compound & symmetry & functional & cell volume per atom [Å³ per atom] & experiment \\
\hline
CoAgAs4 & R-3m & MACE-MPA-0 (machine-learned potential) & 18.7 & - \\
bcc gold & - & PBE & 18.0 & Au (Fm-3m): volume = 16.96 Å³/atom (diffraction) \\
hexagonal molybdenum phosphide & - & LDA & 14.0 & volume = 14.35 Å³/atom (diffraction) \\
1T-titanium diselenide & - & PBE+D3(BJ) & 20.5 & volume = 21.80 Å³/atom (diffraction) \\